First-principles data

Compound & Space group & Case & lab value & Functional & Result \\
\hline
lanthanum manganese oxide (LaMnO3) & R-3c, no. 167 & spins ferromagnetic & LaMnO3 (Pnma): ordered moment 3.7 μB (for Mn) & PBEsol & largest spin moment on one atom 3.329 μB \\
tantalum vanadium tungsten nitride (TaVWN3) & Amm2, no. 38 & - & - & PBEsol & volume 10 Å³ per atom \\
Heusler Co2MnGa & - & - & Debye temperature 360 K (L21 full Heusler, single crystal, calorimetric, specific heat) & r²SCAN & elastic Debye temperature 499.8 K \\
rock salt ZrN & Fm-3m, no. 225 & - & volume 11.99 Å³/atom (diffraction) & LDA & volume 11 Å³ per atom \\
Pb3Si5 & Amm2 & +1.2% shear strain between [001] and [010] & - & r²SCAN & density of states within about 0.2 eV of the Fermi level 0.178 states/eV per atom; energy relative to the unstrained cell 0.365 meV/atom; shear stress 0.358 GPa \\
Mg3SeTe2 & Imm2 & - & - & MACE-MPA-0 (machine-learned potential) & bulk modulus 40 GPa \\
PtNiGeSi & Pm, no. 6 & - & - & PET-OMat-S (machine-learned potential) & formation energy -0.4 eV per atom \\
Cd2SSe & I212121 & - & - & r²SCAN & lattice constant a 6.011 Å; lattice constant b 6.011 Å; lattice constant c 24.02 Å; density 5.141 g/cm³; mean distance to the nearest neighbour 2.576 Å; shortest distance from S to its first shell of neighbours 2.551 Å \\